GFN1-xTB (tight binding) run on monoclinic AlGa3O6 (space group Cm), +1.5% biaxial strain parallel to (001) finished: volume = 11.3 Å³/atom
PBEsol run on cubic cesium calcium hydride (space group Pm-3m), +2% biaxial strain parallel to (111) finished: volume = 19.2 Å³/atom
PBE run on tetragonal Co2Fe3Ni (space group P4/mmm) finished: volume = 11.6 Å³/atom
PET-MAD-S 1.6 (machine-learned potential) run on calcite-type strontium carbonate (space group R-3c) finished: volume = 14.4 Å³/atom; vs experiment: SrCO3 (Pnma): volume = 12.95 Å³/atom (diffraction)
PBE run on rhombohedral LiNi6Sn4 (space group R-3m) finished: volume = 15.0 Å³/atom
GFN1-xTB (tight binding) run on trigonal Ge4PbSi3 (space group P3m1) finished: volume = 25.1 Å³/atom
PBEsol run on tetragonal HfO6Pb2Ti (space group P4/mmm), at a pressure of 8 GPa finished: volume = 12.4 Å³/atom
MACE-MPA-0 (machine-learned potential) run on vacancy-ordered double perovskite potassium hexabromoplatinate(IV) (space group Fm-3m) finished: volume = 33.6 Å³/atom; vs experiment: volume = 30.80 Å³/atom (diffraction)
PBEsol run on tetragonal Ge9Si (space group I-4m2), -2.4% biaxial strain parallel to (001) finished: volume = 21.8 Å³/atom
PBEsol run on NiAg3In8 (space group C2), -1% uniaxial strain along [001] finished: volume = 20.7 Å³/atom
PBE run on monoclinic HfO8Sn3 (space group Pm), uniaxially strained by -0.8% along [100] finished: volume = 18.6 Å³/atom
PET-MAD-S 1.6 (machine-learned potential) run on monoclinic AlGaInN3 (space group Cm), uniaxially strained by -2.4% along [100] finished: volume = 12.2 Å³/atom
vdW-DF-cx run on cubic LiMgPdSn (space group F-43m) finished: volume = 17.1 Å³/atom; vs experiment: volume = 16.54 Å³/atom (diffraction)
SCAN run on B2 AuCd finished: volume = 18.5 Å³/atom; vs experiment: volume = 18.30 Å³/atom (diffraction)
LDA run on tetragonal scandium tantalate (space group I-4m2) finished: volume = 12.7 Å³/atom
CHGNet 0.3.0+D3(BJ) (machine-learned potential) run on orthorhombic Ba5P4 (space group Pnma) (remark: doubtful) finished: volume = 31.7 Å³/atom; vs experiment: volume = 32.10 Å³/atom (diffraction)
GFN1-xTB (tight binding) run on trigonal Bi5GaSe4Te5 (space group P3m1) finished: volume = 27.6 Å³/atom
PBEsol run on spinel ZnCr2S4 (space group Fd-3m) finished: volume = 17.2 Å³/atom; vs experiment: volume = 17.78 Å³/atom (diffraction)
vdW-DF run on orthorhombic AuCuMg2Si2 (space group F222) finished: volume = 18.0 Å³/atom
PET-MAD-S 1.6 (machine-learned potential) run on tetragonal BiKNb2O6 (space group P4/mmm), at a pressure of 10 GPa finished: volume = 12.4 Å³/atom
r²SCAN+D3(BJ)-ATM run on triclinic NbO5Ta (space group P1) finished: volume = 12.8 Å³/atom
PBE run on Dy6AuCd (space group Pm-3), at 6 GPa finished: volume = 25.1 Å³/atom
r2SCAN run on cubic AuGeNi2 (space group Fm-3m), at a pressure of 3 GPa finished: volume = 12.9 Å³/atom
LDA run on tetragonal NiRu (space group P4/mmm) finished: volume = 11.6 Å³/atom